[DFT-HSE06] ordered Sr0.75Ca0.25Se2 (P2, No. 3), ε_[001] = +2.4%, uniaxial: lattice constant a = 8.731 Å, lattice constant b = 4.652 Å, lattice constant c = 9.484 Å, density = 4.510 g/cm³, mean distance to the nearest neighbour = 2.656 Å, shortest distance from Se to its first shell of neighbours = 2.409 Å
[DFT-r2SCAN] Rb2ZnSnTe4 (I-42m): lattice constant a = 8.924 Å, lattice constant c = 7.233 Å, density = 4.990 g/cm³, mean distance to the nearest neighbour = 2.951 Å, mean distance from Rb to its 10 nearest neighbours = 3.760 Å
[DFT-r2SCAN] CdHgSeTe (Pm, No. 6), ε_[001] = +1.6%, uniaxial: lattice constant a = 6.259 Å, lattice constant b = 4.516 Å, lattice constant c = 9.157 Å, density = 6.668 g/cm³, mean distance to the nearest neighbour = 2.723 Å, shortest distance from Se to its first shell of neighbours = 2.679 Å
[DFT-r2SCAN] CoGeIrTi (I-4m2, No. 119), ε_[001] = -1%, uniaxial: lattice constant a = 3.886 Å, lattice constant c = 7.018 Å, density = 11.65 g/cm³, mean distance to the nearest neighbour = 2.618 Å, shortest distance from Ti to its first shell of neighbours = 2.618 Å, longest distance from Ti to its first shell of neighbours = 2.748 Å
[HSE06+D3] AsCaClMg (R-3m, No. 166), under 3 GPa: lattice constant a = 4.253 Å, lattice constant c = 34.70 Å, density = 3.203 g/cm³, mean distance to the nearest neighbour = 2.657 Å, shortest distance from Ca to its first shell of neighbours = 2.723 Å, longest distance from Ca to its first shell of neighbours = 3.022 Å
[DFT-HSE06] Fr2I5MoO (I4mm, No. 107), ε_[110] = -3%, uniaxial (remark: not the ground state): lattice constant a = 8.262 Å, lattice constant c = 11.90 Å, density = 4.878 g/cm³, mean distance to the nearest neighbour = 2.855 Å, shortest distance from Fr to its first shell of neighbours = 4.125 Å, longest distance from Fr to its first shell of neighbours = 4.266 Å
[DFT-r2SCAN] AuPdZn (Cm, No. 8), under biaxial strain of -0.75% in the (001) plane: lattice constant a = 8.502 Å, lattice constant b = 3.920 Å, lattice constant c = 5.616 Å, density = 13.43 g/cm³, mean distance to the nearest neighbour = 2.658 Å, shortest distance from Zn to its first shell of neighbours = 2.618 Å
[DFT-r2SCAN] Ca4H6BrCl (C2/m), +1.5% biaxial strain in the (010) plane: lattice constant a = 15.23 Å, lattice constant b = 3.829 Å, lattice constant c = 6.808 Å, density = 2.633 g/cm³, mean distance to the nearest neighbour = 2.410 Å, shortest distance from Ca to its first shell of neighbours = 2.231 Å
[DFT-r2SCAN] Ti4Ru (R-3m): lattice constant a = 4.461 Å, lattice constant c = 13.86 Å, density = 6.100 g/cm³, mean distance to the nearest neighbour = 2.599 Å, mean distance from Ti to its 4 nearest neighbours = 2.670 Å
[DFT-r2SCAN] AlIr2SiSr2 (P4mm, No. 99): lattice constant a = 4.257 Å, lattice constant c = 7.858 Å, density = 7.169 g/cm³, mean distance to the nearest neighbour = 2.692 Å, mean distance from Al to its 4 nearest neighbours = 2.486 Å
[DFT-r2SCAN] Ag2SSnTe3Zn (Cm, No. 8): lattice constant a = 8.477 Å, lattice constant b = 8.708 Å, lattice constant c = 7.674 Å, density = 5.714 g/cm³, mean distance to the nearest neighbour = 2.539 Å, β of the conventional cell = 123.3 °
[DFT-r2SCAN] Ga4LuTi2 (I4/mmm, No. 139): lattice constant a = 6.641 Å, lattice constant c = 5.443 Å, density = 7.603 g/cm³, mean distance to the nearest neighbour = 2.679 Å, shortest distance from Ga to its first shell of neighbours = 2.616 Å, longest distance from Ga to its first shell of neighbours = 2.898 Å [experiment: a = 6.662, c = 5.484 Å (YbMo2Al4 type)]
[r²SCAN+rVV10] Se2TaTe2W (P3m1, No. 156), under biaxial strain of +0.5% in the (0001) plane: lattice constant a = 3.509 Å, lattice constant c = 13.59 Å, density = 8.912 g/cm³, mean distance to the nearest neighbour = 2.634 Å, shortest distance from Se to its first shell of neighbours = 2.567 Å, longest distance from Se to its first shell of neighbours = 2.581 Å
[DFT-r2SCAN] F6InNaSn (P312, No. 149): lattice constant a = 5.800 Å, density = 3.789 g/cm³, mean distance to the nearest neighbour = 2.102 Å
[DFT-r2SCAN] AuNi5Sn6 (R-3, No. 148), under biaxial strain of -2.25% in the (0001) plane: lattice constant a = 6.808 Å, lattice constant c = 15.69 Å, density = 9.513 g/cm³, mean distance to the nearest neighbour = 2.553 Å, shortest distance from Au to its first shell of neighbours = 2.607 Å, longest distance from Au to its first shell of neighbours = 2.755 Å
[DFT-r2SCAN] As2Ga5N2Sb (R3m, No. 160), under biaxial strain of +2% in the (0001) plane: lattice constant a = 3.828 Å, lattice constant c = 46.43 Å, density = 5.481 g/cm³, mean distance to the nearest neighbour = 2.196 Å, shortest distance from As to its first shell of neighbours = 2.380 Å, longest distance from As to its first shell of neighbours = 2.469 Å
[DFT-r2SCAN] beta-Ga2Se3 (Cc), +0.8% biaxial strain in the (001) plane: lattice constant a = 6.776 Å, lattice constant b = 11.91 Å, lattice constant c = 6.684 Å, density = 4.898 g/cm³, mean distance to the nearest neighbour = 2.387 Å, shortest distance from Ga to its first shell of neighbours = 2.340 Å [experiment: Ga2Se3 (Cc): a = 6.661, b = 11.652, c = 6.649 Å (X-ray powder diffraction, on the paper's own axes)]
[DFT-r2SCAN] InAlN2 (P3m1), +1% biaxial strain in the (11-20) plane: lattice constant a = 3.328 Å, lattice constant c = 5.511 Å, density = 5.382 g/cm³, mean distance to the nearest neighbour = 1.958 Å, shortest distance from In to its first shell of neighbours = 2.106 Å, longest distance from In to its first shell of neighbours = 2.200 Å
[DFT-r2SCAN] orthorhombic bismuth metasilicate (Cmc2_1, No. 36), under biaxial strain of -1% in the (100) plane: lattice constant a = 15.34 Å, lattice constant b = 5.435 Å, lattice constant c = 5.287 Å, density = 7.925 g/cm³, mean distance to the nearest neighbour = 1.893 Å, shortest distance from Si to its first shell of neighbours = 1.609 Å [experiment: Bi2SiO5 (Cmc21): a = 15.19, c = 5.314 Å (on the paper's own axes)]
[DFT-HSE06] ordered In1.5Al0.5O3 (P-6m2, No. 187), ε_[11-20] = +0.8%, uniaxial: lattice constant a = 3.408 Å, lattice constant c = 12.07 Å, density = 6.355 g/cm³, mean distance to the nearest neighbour = 2.018 Å, shortest distance from Al to its first shell of neighbours = 1.832 Å, longest distance from Al to its first shell of neighbours = 1.979 Å
[DFT-r2SCAN] Y2C electride (R-3m): lattice constant a = 3.618 Å, lattice constant c = 18.39 Å, density = 4.536 g/cm³, mean distance to the nearest neighbour = 2.486 Å, mean distance from Y to its 3 nearest neighbours = 2.486 Å [experiment: a = 3.617, c = 17.96 Å (anti-CdCl2 type)]
[DFT-r2SCAN] ordered Sr0.25Ca0.75S (Cmmm, No. 65): lattice constant a = 8.186 Å, lattice constant b = 11.57 Å, lattice constant c = 4.091 Å, density = 2.880 g/cm³, mean distance to the nearest neighbour = 2.868 Å, mean distance from S to its 6 nearest neighbours = 2.894 Å
[DFT-r2SCAN] Br4CsGeRb (I4mm, No. 107): lattice constant a = 5.484 Å, lattice constant c = 17.67 Å, density = 3.816 g/cm³, mean distance to the nearest neighbour = 2.985 Å, shortest distance from Br to its first shell of neighbours = 2.719 Å, longest distance from Br to its first shell of neighbours = 2.938 Å
[DFT-r2SCAN] S2Sc (C2/m, No. 12): lattice constant a = 8.569 Å, lattice constant b = 3.969 Å, lattice constant c = 6.970 Å, density = 3.069 g/cm³, mean distance to the nearest neighbour = 2.396 Å, mean distance from S to its nearest neighbour = 2.310 Å
[DFT-r2SCAN] spinel disodium tungstate: lattice constant a = 9.084 Å, density = 5.207 g/cm³, mean distance to the nearest neighbour = 1.960 Å [experiment: a = 9.13 Å (298 K, time-of-flight neutron powder diffraction)]
[DFT-r2SCAN] Rh2Cu3 (I4/mmm), at 4 GPa: lattice constant a = 2.638 Å, lattice constant c = 17.71 Å, density = 10.68 g/cm³, mean distance to the nearest neighbour = 2.549 Å, shortest distance from Cu to its first shell of neighbours = 2.481 Å, longest distance from Cu to its first shell of neighbours = 2.638 Å
[DFT-r2SCAN] Ga2LaSc2 (I4/mmm, No. 139): lattice constant a = 4.439 Å, lattice constant c = 12.29 Å, density = 5.052 g/cm³, mean distance to the nearest neighbour = 2.830 Å
[DFT-r2SCAN] ordered Ba0.5Sr0.5O2 (Cmmm, No. 65), under biaxial strain of +1% in the (100) plane: lattice constant a = 5.193 Å, lattice constant b = 6.830 Å, lattice constant c = 5.273 Å, density = 5.130 g/cm³, mean distance to the nearest neighbour = 1.882 Å, shortest distance from Sr to its first shell of neighbours = 2.668 Å
[DFT-r2SCAN] V2W (Fmmm, No. 69): lattice constant a = 4.300 Å, lattice constant b = 4.325 Å, lattice constant c = 9.085 Å, density = 11.23 g/cm³, mean distance to the nearest neighbour = 2.625 Å, mean distance from V to its 8 nearest neighbours = 2.632 Å
[DFT-HSE06] As2Cs2LiNa3 (Pm, No. 6): lattice constant a = 7.162 Å, lattice constant b = 4.985 Å, lattice constant c = 7.270 Å, density = 3.145 g/cm³, mean distance to the nearest neighbour = 3.078 Å, β of the conventional cell = 90.79 °
[DFT-r2SCAN] Al2As8Ga5In (R3m, No. 160): lattice constant a = 4.047 Å, lattice constant c = 79.46 Å, density = 4.936 g/cm³, mean distance to the nearest neighbour = 2.463 Å
[DFT-r2SCAN] BeGeN2 (I-42d, No. 122), under biaxial strain of +2.4% in the (001) plane: lattice constant a = 4.283 Å, lattice constant c = 8.276 Å, density = 4.798 g/cm³, mean distance to the nearest neighbour = 1.815 Å, shortest distance from N to its first shell of neighbours = 1.796 Å, longest distance from N to its first shell of neighbours = 1.873 Å